DFT results

## Ge2SiN4 (P21/m), -1.6% biaxial strain in the (010) plane
PBE results
volume: 11.8 Å³ per atom

## Fe₂KAs₂ (I4/mmm), +1% uniaxial strain along [100]
SevenNet-0 (machine-learned potential) results
volume: 20.0 Å³ per atom

## Ba₃C (P6₃/mcm), +0.5% biaxial strain in the (0001) plane
PET-OMat-S (machine-learned potential) results
volume: 48.0 Å³ per atom

## ZnCdSSe (Pmm2), +3.6% uniaxial strain along [010]
CHGNet 0.3.0 (machine-learned potential) results
volume: 24.9 Å³ per atom

## OsPtLi₂O₆ (R-3), -1% biaxial strain in the (0001) plane
PBE results
volume: 10.1 Å³ per atom

## In₄As₃P (P-43m)
revTPSS results
volume: 28.0 Å³ per atom

## L1₁-ordered CuPt
PBE results
volume: 14.0 Å³ per atom

## Ga₄P₂AsSb (Amm2)
PBEsol+D3(BJ) results
volume: 22.4 Å³ per atom

## SnGe₂Si₂ (Cm), +1% biaxial strain in the (001) plane
r2SCAN results
volume: 24.1 Å³ per atom

## In5BN6 (P31m)
GFN1-xTB (tight binding) results
volume: 15.0 Å³ per atom

## Sc₂GeSiO₇ (Cm)
PBEsol results
volume: 11.9 Å³ per atom

## WP (P-6m2), +1% uniaxial strain along [11-20]
SevenNet-l3i5 (machine-learned potential) results
volume: 14.5 Å³ per atom
expt.: unstrained WP (Pnma): volume = 14.39 Å³/atom (diffraction)

## WMoTe4 (P21/m), -2.4% uniaxial strain along [010]
r2SCAN+D3(BJ) results
volume: 25.8 Å³ per atom

## Al₃Cd₅ (Amm2), -1% biaxial strain in the (001) plane
PET-OMat-S (machine-learned potential) results
remark: doubtful
volume: 21.2 Å³ per atom

## ZrSnN₂ (Ima2)
PBEsol results
volume: 16.9 Å³ per atom

## Al₂Co₄NbTi (Pmm2), -2% uniaxial strain along [001]
PET-OMat-S (machine-learned potential) results
volume: 13.0 Å³ per atom

## AlB₄N₄As (Cm)
rev-vdW-DF2 results
volume: 12.0 Å³ per atom

## RuFe (R-3m)
SevenNet-0 (machine-learned potential) results
remark: not the ground state
volume: 12.2 Å³ per atom

## Ti₂BiLiO₆ (Pmm2), -1.2% uniaxial strain along [100]
PBE results
volume: 13.8 Å³ per atom

## TaPO₅ (C2/c)
PET-OMat-S (machine-learned potential) results
volume: 13.4 Å³ per atom
expt.: TaPO5 (P21/c): volume = 14.08 Å³/atom (diffraction)

## BaSrHfSnO6 (I-4)
PBE results
volume: 14.2 Å³ per atom

## GaAlNBi (Pmm2)
r2SCAN results
volume: 19.5 Å³ per atom

## CrNbCSi (Pmm2)
PBE results
volume: 12.4 Å³ per atom

## NbTaN₂ (P-6m2)
PBE results
volume: 10.9 Å³ per atom